Calculated properties

We ran r2SCAN+D3(BJ) on α-CdSO4 and found that its calculated lowest direct bandgap is 4.406 eV.
When an isolated sheet of 4H-SnS2 (N = 4 layers) is calculated with PBE+D3(BJ) (remark: doubtful), the ionisation energy is 6.60 eV. When SnS2 (P-3m1) is measured, the ionisation energy is 6.54 eV.
When KCuMnS2 (space group I-4m2, tetragonal) is calculated with PBEsol, the calculated band gap Eg is 0.16 eV.
We ran PET-OMAD-S (machine-learned potential) on a neutral Se vacancy in Mg2Zn2S3Se (space group P3m1) (32-atom cell, from the pure elements) and found that its ΔEf is 3.55 eV.
We ran LAK on S substituting for N (site 4 of 4) in Sn3N4 (space group P31c) (1 in 16) (remark: doubtful: it includes the strain energy of another functional's geometry) and found that its energy of substitution is -0.01 eV.
When the (11-20) surface of CuPt-ordered GaAlAs2 (space group R3m) (4.0 Å film) is calculated with PBE, the ionisation energy is 5.47 eV.
When a neutral Al vacancy defect in ScAlN2 (space group R3m, rhombohedral) (28-atom cell, chemical potentials of the pure elements) is calculated with LDA, the ΔEf is 9.44 eV.
When a (110) thin film of Al (~10 Å thick, outermost Al replaced by Cu) is calculated with PBEsol, the N(E) within ~0.2 eV of EF is 0.327 states/eV per atom.
We ran PET-OMAD-S (machine-learned potential) on PdSe (space group P63/mmc, hexagonal) and found that its volume is 17.8 Å³ per atom. As measured, PdSe (P42/mbc) has a volume of 19.50 Å³/atom (153 K, diffraction).
We ran HSE06@PBE on the (010) face of monoclinic NaOH (thickness t = 11.8 Å) and found that its calculated lowest direct bandgap is 4.330 eV.
When Pd4Te3S5 (space group R3) is calculated with MACE-MPA-0 (machine-learned potential), the GH is 14.80 GPa, the Young's modulus E in the Hill approximation is 41.06 GPa and the ω_max(Γ) of the simulation cell is 419.4 1/cm.
We ran PBEsol on the (110) face of PtNi2 (space group I4/mmm, tetragonal) (thickness t = 7.5 Å) and found that its workfunction is 5.29 eV.
When ZrTi5O6 (space group P-6, hexagonal) is calculated with PBE, the N(E) within ~0.4 eV of EF is 0.198 states/eV per atom and the TiO–ZrO mixing energy (P-62m endmembers as reference) is 18.64 meV/atom.
When the (100) face of TaAsP (space group C2/m, monoclinic) (thickness t = 11.9 Å) is calculated with PBEsol, the average nearest-neighbor distance is 2.545 Å, the slab thickness between the outermost nuclei is 10.21 Å and the shortest interatomic contact is 2.434 Å.
When Hf3ZrN4 (space group Imm2) is calculated with SevenNet-0 (machine-learned potential), the volume is 11.8 Å³ per atom.
When an isolated sheet of WMoTe4 (space group Pmn21, orthorhombic) (N = 2 layers) is calculated with LDA, the N(E) within ~0.2 eV of EF is 0.255 states/eV per atom.
We ran PBE+D3 on the (11-20) face of InGaSb2 (space group P3m1, trigonal) (thickness t = 6.7 Å) and found that its ionisation energy is 4.81 eV.
When neutral antisite W on the Nb sublattice in NbWCo4 (space group F-43m, cubic) (24-atom cell, chemical potentials of the pure elements) is calculated with PBEsol, the ΔEf is 0.37 eV.
We ran PBE on the (11-20) surface of SnSiC2 (space group R3m) (10.0 Å film) and found that its calculated lowest direct bandgap is 0.632 eV.
When the (0001) face of W2Mo5 (space group R-3m, rhombohedral) (thickness t = 12.7 Å) is calculated with PBEsol, the average nearest-neighbor distance is 2.604 Å, the slab thickness between the outermost nuclei is 11.24 Å and the shortest interatomic contact is 2.460 Å.
When Zr6FeTeS (space group P-6, hexagonal) is calculated with PBEsol, the formation energy is -0.72 eV atom⁻¹.
We ran PBEsol on an isolated sheet of Al3GaTe2Se2 and found that its average nearest-neighbor distance is 2.530 Å, its vertical height h between the lowest and highest atoms is 5.029 Å, its unit-cell parameter a is 3.899 Å, its b-axis lattice constant is 6.748 Å, its mean interatomic distance between aluminum and its 4 nearest neighbouring atoms is 2.573 Å and its mean interatomic distance between gallium and its 4 nearest neighbouring atoms is 2.518 Å.
When TaP (space group I41md, tetragonal) is calculated with PBE (remark: doubtful: it includes the strain energy of another functional's geometry), the formation energy is -0.95 eV atom⁻¹.
When Ga-site Sn (site 5 of 8) in Ga8PAs7 (space group Pm, monoclinic) (12.5% Sn doping) is calculated with PBE, the unit-cell parameter a is 7.137 Å, the b-axis lattice constant is 4.113 Å, the unit-cell edge length c is 13.61 Å, the average of the 4 shortest interatomic distances from the doping site is 2.655 Å and the ΔV/V (per-atom volumes) is 5.233 %.
When a neutral Ga vacancy defect (site 3 of 3) in InGa3AlAs5 (space group Cm, monoclinic) (30-atom simulation cell) is calculated with r²SCAN (remark: doubtful: the moment doesn't fit the electron count, so bands are partly filled on this k-mesh), the net spin magnetisation per cell is 1.578 Bohr magnetons and the largest local spin magnetic moment μ_spin is 0.186 Bohr magnetons.
When Li2TaNbO6 (space group R-3, rhombohedral) is calculated with PBE (remark: doubtful: it includes the strain energy of another functional's geometry), the formation energy is -2.65 eV atom⁻¹.
We ran PBE on TiMoC (space group P3m1, trigonal) (remark: without LO-TO splitting) and found that its ω_max(Γ) is 648 1/cm.
When a neutral Pt vacancy defect in HfPt2Se6 (space group P-3m1, trigonal) (36-atom simulation cell) is calculated with PBE+D3(BJ), the N(E) within ~0.4 eV of EF is 0.246 states/eV per atom.
We ran HSEsol on the (11-20) face of MgZn3O4 (space group R3m, rhombohedral) (thickness t = 6.5 Å) and found that its calculated lowest direct bandgap is 3.275 eV. In experiments on Mg0.25Zn0.75O (alloy, wurtzite, P63mc), the band gap is 3.8 eV (film, 300 K, optical absorption).
We ran PBE on the (110) surface of Ni2GeSi (space group Pmm2) (11.4 Å film) and found that its specific surface energy is 0.72 J m-2.
We ran PBE+D3 on the (10-10) face of wurtzite AlN (space group P63mc, hexagonal) (thickness t = 21.4 Å) (remark: doubtful: it includes the strain energy of another functional's geometry) and found that its specific surface energy is 2.78 J m-2.
We ran PBE+D2 on InTe (space group P63/mmc, hexagonal) (remark: doubtful: it includes the strain energy of another functional's geometry) and found that its formation energy is -0.07 eV atom⁻¹. When InTe (I4/mcm) is measured, the formation enthalpy is -17.2 kcal/mol (298 K).